Calculated properties

| compound | space group | system | theory | remark | result | lab value |
|---|---|---|---|---|---|---|
| InGaSe2 (indium gallium selenide) | I4cm | - | rev-vdW-DF2 | - | density 5.492 g/cc; mean NN distance 2.591 angstrom; cell length a 8.213 angstrom; c-axis lattice parameter 6.141 angstrom; minimum Ga–neighbor distance d_min 2.431 angstrom | - |
| SnSi7 (tin silicide) | P-43m | +0.5% (001) biaxial strain | GGA-PBE | - | density 2.938 g/cc; mean NN distance 2.420 angstrom; shortest Sn–neighbor distance in the first coordination shell 2.551 angstrom; maximum distance from Sn to its first-shell neighbors 2.551 angstrom; strain component in the direction normal to (001) -0.385 % | - |
| Ti-Cu-Al compound TiCuAl | P3m1 | - | GGA-PBE | - | density 5.107 g/cc; mean NN distance 2.691 angstrom; cell length a 2.779 angstrom; c-axis lattice parameter 6.730 angstrom; mean bond length between the Cu site and its 12 nearest neighbours 2.744 angstrom | - |
| Hf2Se3Te | Pm | - | PBE+D3(BJ) | - | density 7.833 g/cc; mean NN distance 2.697 angstrom | - |
| H2HfWO6 | R-3 | - | GGA-PBEsol | - | density 8.514 g/cc; mean NN distance 1.558 angstrom; cell length a 4.654 angstrom; c-axis lattice parameter 14.36 angstrom; mean bond length between the Hf site and its 6 nearest neighbours 2.082 angstrom | - |
| GeSb2Te4 | I-4m2 | - | GGA-PBEsol | - | density 6.386 g/cc; mean NN distance 2.968 angstrom; cell length a 6.017 angstrom; c-axis lattice parameter 11.87 angstrom; mean bond length between the Sb site and its 6 nearest neighbours 3.017 angstrom | GeSb2Te4 (stable, layered, R-3m): density = 6.467 g/cm³ (calculated from lattice parameters) |
| W-Cu compound W3Cu | P2/m | - | GGA-PBE | - | density 16.68 g/cc; mean NN distance 2.647 angstrom; cell length a 5.222 angstrom; b-axis lattice constant 4.392 angstrom; c-axis lattice parameter 5.464 angstrom; interaxial angle β in the conventional cell 102.3 deg | - |
| open-framework Si (Si24) | Cmcm | - | GGA-PBEsol | - | density 2.162 g/cc; mean NN distance 2.339 angstrom; cell length a 3.825 angstrom; b-axis lattice constant 10.69 angstrom; c-axis lattice parameter 12.65 angstrom; minimum Si–neighbor distance d_min 2.335 angstrom | density = 2.163 g/cm³ (Si24), a = 3.815, b = 10.684, c = 12.628 Å (single crystal, 100 K, single-crystal X-ray diffraction, on the paper's own axes) |
| Sr2GeCrO6 | P-3m1 | - | GGA-PBEsol | - | density 5.312 g/cc; mean NN distance 2.071 angstrom; cell length a 5.445 angstrom; c-axis lattice parameter 4.819 angstrom; mean bond length between the Cr site and its 6 nearest neighbours 1.911 angstrom | - |
| SnSSe | P-3m1 | - | PBE+D3(BJ) | - | density 5.526 g/cc; mean NN distance 2.706 angstrom; cell length a 3.725 angstrom; c-axis lattice parameter 11.49 angstrom; mean bond length between the Sn site and its 6 nearest neighbours 2.732 angstrom | a = 3.708 Å (hexagonal, single crystal, first of two samples) |
| NbReS4 (niobium rhenium sulfide) | P-6m2 | - | PBE+D3(BJ) | - | density 6.343 g/cc; mean NN distance 2.424 angstrom; cell length a 3.260 angstrom; c-axis lattice parameter 11.59 angstrom; mean bond length between the Nb site and its 6 nearest neighbours 2.455 angstrom | - |
| InGa2ScN4 (indium gallium scandium nitride) | P3m1 | - | GGA-PBEsol | - | density 5.635 g/cc; mean NN distance 1.999 angstrom; cell length a 3.343 angstrom; c-axis lattice parameter 10.81 angstrom; mean bond length between the Sc site and its 4 nearest neighbours 2.064 angstrom | - |
| A15 Nb3Al | - | -2% (001) biaxial strain | GGA-PBEsol | - | density 7.638 g/cc; mean NN distance 2.586 angstrom; shortest Nb–neighbor distance in the first coordination shell 2.445 angstrom; maximum distance from Nb to its first-shell neighbors 3.198 angstrom; strain component in the direction normal to (001) 2.019 % | unstrained Nb3Al (Pm-3n): density = 7.2 g/cm³ |
| YScAlN3 | P21 | - | GGA-PBE | - | density 4.037 g/cc; mean NN distance 1.999 angstrom; cell length a 6.136 angstrom; b-axis lattice constant 5.051 angstrom; c-axis lattice parameter 6.165 angstrom; interaxial angle β in the conventional cell 119.1 deg | - |
| MgCuO2 (magnesium copper oxide) | P-6m2 | - | GGA-PBEsol | - | density 4.612 g/cc; mean NN distance 2.007 angstrom; cell length a 3.475 angstrom; c-axis lattice parameter 4.126 angstrom; mean bond length between the Cu site and its 4 nearest neighbours 2.021 angstrom | - |
| YSc2GaN4 (yttrium scandium gallium nitride) | P1 | - | GGA-PBEsol | - | density 5.345 g/cc; mean NN distance 2.131 angstrom; cell length a 5.563 angstrom; b-axis lattice constant 6.408 angstrom; c-axis lattice parameter 6.445 angstrom; mean distance between the Ga site and its first-shell neighbors 2.143 angstrom | - |
| LaB6 (lanthanum boride) | Pm-3m | - | r²SCAN | - | density 4.726 g/cc; mean NN distance 1.859 angstrom; cell length a 4.152 angstrom; mean bond length between the La site and its 24 nearest neighbours 3.051 angstrom | density = 4.76 g/cm³, a = 4.16 Å (CaB6 type (D21)) |
| Sc2CO | P-6m2 | - | LDA | - | density 3.680 g/cc; mean NN distance 2.152 angstrom; cell length a 3.727 angstrom; c-axis lattice parameter 4.424 angstrom; mean bond length between the Sc site and its 5 nearest neighbours 2.176 angstrom | - |
| isoferroplatinum (FePt3) | - | - | GGA-PBE | not the ground state | density 17.84 g/cc; mean NN distance 2.763 angstrom; cell length a 3.908 angstrom; mean bond length between the Fe site and its 12 nearest neighbours 2.763 angstrom | density = 18.42 g/cm³ (isoferroplatinum, calculated from X-ray cell), a = 3.858 Å (AuCu3 I type (L1_2)) |
| InGaN2 (indium gallium nitride) | I-42d | - | GGA-PBE | - | density 6.410 g/cc; mean NN distance 2.031 angstrom; cell length a 4.820 angstrom; c-axis lattice parameter 9.480 angstrom; mean bond length between the Ga site and its 4 nearest neighbours 1.981 angstrom | - |
| HfZr2TaO8 (hafnium zirconium tantalum oxide) | C222 | - | GGA-PBEsol | - | density 6.720 g/cc; mean NN distance 2.036 angstrom; cell length a 5.662 angstrom; b-axis lattice constant 10.34 angstrom; c-axis lattice parameter 5.654 angstrom; mean bond length between the Ta site and its 6 nearest neighbours 2.019 angstrom | - |
| PbGe4Se2Te3 | Cm | - | GGA-PBEsol | - | density 6.740 g/cc; mean NN distance 2.769 angstrom; cell length a 7.300 angstrom; b-axis lattice constant 4.126 angstrom; c-axis lattice parameter 17.13 angstrom; interaxial angle β in the conventional cell 97.54 deg | - |
| Al3PAs2 | P3m1 | - | GGA-PBEsol | - | density 3.290 g/cc; mean NN distance 2.411 angstrom; cell length a 3.964 angstrom; c-axis lattice parameter 9.708 angstrom; mean bond length between the Al site and its 4 nearest neighbours 2.428 angstrom | - |
| CdSnTe2 (cadmium tin telluride) | P4mm | - | rev-vdW-DF2 | - | density 6.307 g/cc; mean NN distance 2.968 angstrom; cell length a 5.611 angstrom; mean bond length between the Te site and its 4 nearest neighbours 3.035 angstrom | - |
| Y2ScGaN4 (yttrium scandium gallium nitride) | R-3m | - | GGA-PBE | - | density 5.716 g/cc; mean NN distance 2.302 angstrom; cell length a 3.325 angstrom; c-axis lattice parameter 31.73 angstrom; mean bond length between the Ga site and its 6 nearest neighbours 2.249 angstrom | - |
| In8Te3Se3S2 | Pm | - | PBE+D3(BJ) | - | density 5.394 g/cc; mean NN distance 2.657 angstrom; cell length a 7.073 angstrom; b-axis lattice constant 4.112 angstrom; c-axis lattice parameter 16.97 angstrom; interaxial angle β in the conventional cell 91.65 deg | - |
| SnBiSbSe4 | I-4m2 | - | GGA-PBE | - | density 6.243 g/cc; mean NN distance 2.903 angstrom; cell length a 5.903 angstrom; c-axis lattice parameter 11.69 angstrom; mean distance between the Se site and its first-shell neighbors 2.946 angstrom | - |
| Ge2ScGa3S8 | C222 | - | GGA-PBE | - | density 3.955 g/cc; mean NN distance 2.468 angstrom; cell length a 7.401 angstrom; b-axis lattice constant 10.09 angstrom; c-axis lattice parameter 7.371 angstrom; mean bond length between the Sc site and its 6 nearest neighbours 2.594 angstrom | - |
| MgHgAl4O8 | F-43m | - | GGA-PBEsol | - | density 5.333 g/cc; mean NN distance 1.951 angstrom; cell length a 8.310 angstrom; mean bond length between the Hg site and its 4 nearest neighbours 2.113 angstrom | - |
| pyrite-type RhS2 | - | - | GGA-PBEsol | - | density 6.105 g/cc; mean NN distance 2.305 angstrom; cell length a 5.664 angstrom; mean bond length between the Rh site and its 6 nearest neighbours 2.365 angstrom | a = 5.57 Å (C2 (pyrite type)) |
| MnPtNiGe (manganese platinum nickel germanide) | F-43m | - | GGA-PBEsol | - | density 11.90 g/cc; mean NN distance 2.585 angstrom; cell length a 5.971 angstrom; mean bond length between the Pt site and its 8 nearest neighbours 2.585 angstrom | - |
| La-Ga compound LaGa2 | P6/mmm | - | GGA-PBEsol | - | density 6.675 g/cc; mean NN distance 2.744 angstrom; cell length a 4.273 angstrom; c-axis lattice parameter 4.380 angstrom; mean bond length between the La site and its 12 nearest neighbours 3.299 angstrom | a = 4.32, c = 4.4 Å (AlB2 type) |